DFT results

Task: estimate the DFT (PBEsol) result for Al4 Co2 Fe1 [I4mm].
Answer: formation energy -0.28 eV/atom

Task: estimate the SevenNet-l3i5 (machine-learned potential) result for As3 Ga4 In3 N4 [R3m].
Answer: formation energy 0.00 eV/atom

Task: estimate the DFT-LDA result for As1 Nb1 Ni1 [P-62m].
Answer: volume 13.6 Å³/atom

Task: estimate the GAM result for Cu2HgSnS4 [I-42m] (-4.5% uniaxial strain along [100], other dimensions held) (remark: doubtful: the gap is so narrow that the bands may be crossed or inverted).
Answer: calculated band gap 0.14 eV
In experiments on unstrained Cu2HgSnS4 (I-42m), the band gap is 0.9 eV (powder, diffuse reflectance).

Q: What does rSCAN give for Ca2AgCuS2F2 [P-4m2]?
A: The electron effective mass is 0.37 m_e.

Task: estimate the HSE06 hybrid DFT result for Al1 As5 In4 [Cm] (ε_biax = +0.75% in the (100) plane).
Answer: longest distance from In to its first shell of neighbours 2.662 Å and strain normal to the (100) plane -0.521 %

Q: What does r2SCAN meta-GGA give for Bi2 O6 Zn1 [Pnnm] (constrained to the NiBi2O6 lattice)?
A: The median energy of the optical transitions is 2.067 eV.

Task: estimate the DD-PBE0 result for Br2 Sr2 Te1 [R-3m].
Answer: calculated band gap 4.41 eV

Q: What does DFT (PBEsol) give for N3 Sr3 Ta1 [Cmcm]?
A: The volume is 19.7 Å³/atom.

Q: What does PET-OMAD-S (machine-learned potential) give for Lu1 O4 W1 [Cmmm] (remark: doubtful: it relaxed to a cell whose proportions differ from the given one's by over 8%; without LO-TO splitting)?
A: The highest zone-center phonon is 779 cm-1.

Q: What does PET-OMat-S (machine-learned potential) give for Li8In [I4/mmm] (remark: doubtful: it relaxed to a cell whose proportions differ from the given one's by over 8%)?
A: The shear modulus (Hill average) is 6.61 GPa, the Young's modulus (Hill average) is 17.62 GPa, the elastic constant C11 is 38.51 GPa, the elastic constant C12 is -2.12 GPa, the elastic constant C13 is 15.03 GPa and the elastic constant C33 is 24.99 GPa.

Task: estimate the AM05 result for Cd3 S2 Te2 Zn1 [R3m] (remark: doubtful: the gap is so narrow that the bands may be crossed or inverted).
Answer: calculated band gap 0.11 eV

Task: estimate the WC result for Ba1 F1 Sc1 Te2 [P4/mmm] (remark: doubtful: the gap is so narrow that the bands may be crossed or inverted).
Answer: calculated band gap 0.02 eV

Task: estimate the DFT (PBEsol) result for MgLa2FeO6 [R-3].
Answer: lattice constant a 5.468 Å, lattice constant c 13.09 Å, density 6.671 g/cm³ and mean distance to the nearest neighbour 1.997 Å

Task: estimate the PBEsol+SOC result for Fe1 Mn4 Ni4 Pt1 [P4mm].
Answer: density of states within about 0.2 eV of the Fermi level 0.788 states/eV per atom, largest spin moment on one atom 3.506 μB and largest orbital moment on one atom, in size 0.080 μB

Q: What does HISS+SOC give for C7H4F2Se [P21/m] (remark: doubtful)?
A: The electron effective mass is 1.74 m_e.